Simulation summary

| formula | symmetry | case | functional | remark | result | measured |
|---|---|---|---|---|---|---|
| hexagonal Re | P6_3/mmc | under uniaxial strain of +2% in the [0001] direction | DFT-PBEsol | without LO-TO splitting | highest phonon wavenumber at q = 0 (without LO–TO splitting) 166 cm-1 | - |
| defect chalcopyrite ZnGa2Se4 | I-4 | (001)-plane biaxial strain: +1% | DFT-PBEsol | - | volume per atom 23.8 Å³/atom | - |
| tetragonal BaFe2As2 | I4/mmm | +1.6% uniaxial strain along [001] | PET-OMat-S (machine-learned potential) | - | E(ε) − E(0) 0.703 meV/atom; uniaxial stress σ (positive in tension) 0.541 GPa | - |
| monoclinic LaCuSTe | P2_1/c | +1.5% biaxial (010) strain at constant perpendicular cell length | DFT-PBEsol | - | electron effective mass 0.28 m_0 | - |
| monoclinic Si4Ge3Sn | Pm | (001)-plane biaxial strain: +1% | GFN1-xTB (tight binding) | - | volume per atom 24.2 Å³/atom | - |
| SnGeSe4 | - | sheet | PET-MAD-S 1.6 (machine-learned potential) | - | average two-dimensional elastic modulus E2D 51.70 N/m | - |
| orthorhombic LaMnSi2 | Cmcm | (010)-plane biaxial strain: +2% | DFT (r2SCAN) | - | net magnetic moment μ 0.77 Bohr magnetons per atom | unstrained LaMnSi2 (Cmcm): saturation moment per atom = 0.45 μB (powder, 4.2 K, magnetisation extrapolated to infinite field) |
| YSc3O6 | R3 | - | PW91 | - | computed minimum vertical band gap 4.400 eV | - |
| Ag3Cu3Sn2 | Pm | +1.5% biaxial strain in the (001) plane | revPBE | - | computed energy gap 0.00 eV | - |
| ZrS | P4/nmm | -2.25% biaxial strain in the (001) plane | rev-vdW-DF2 | - | D(E) averaged from about 0.2 eV below to about 0.2 eV above EF 0.647 states/eV per atom; mean in-plane normal stress in the tension-positive convention -4.296 GPa | - |
| GeSb2S4 | - | two-dimensional structure, using the GeSb2Se4 cell parameters | rev-vdW-DF2 | doubtful | D(E) averaged from about 0.2 eV below to about 0.2 eV above EF 0.136 states/eV per atom | - |
| tetradymite-type Sb2SeTe2 | - | under uniaxial strain of +3.6% in the [0001] direction | DFT (LDA) | - | lowest q = 0 optical phonon frequency ν_opt (minus sign if imaginary) 47.92 cm-1 | - |